When V substituting for Al (4-fold site) in rhombohedral Al4C3 (R-3m) (1 in 36) is calculated with HSE, the lattice constant a is 3.339 Å, the lattice constant c is 24.90 Å, the mean distance from the doped site to its 4 nearest neighbours is 2.058 Å and the change in volume per atom is 0.284 %.
When TiRuIrAl (No. 216) is calculated with LDA (remark: doubtful: the gap is so narrow that the bands may be crossed or inverted), the computed smallest direct gap is 0.276 eV.
We ran r2SCAN+D3(BJ) on Sc6Cu5Zn (010) (No. 65) (film thickness 13.7 Å) (remark: doubtful: it includes the strain energy of another functional's geometry) and found that its surface energy is 1.7 J/m2.
Experimentally, Li2TiTeO6 (Pnn2) has a band gap of 3.67 eV. We ran r2SCAN+SOC on Li2TiTeO6 (No. 146) and found that its computed widest gap near the Fermi level is 2.948 eV and its computed gap between filled and empty levels is 2.948 eV.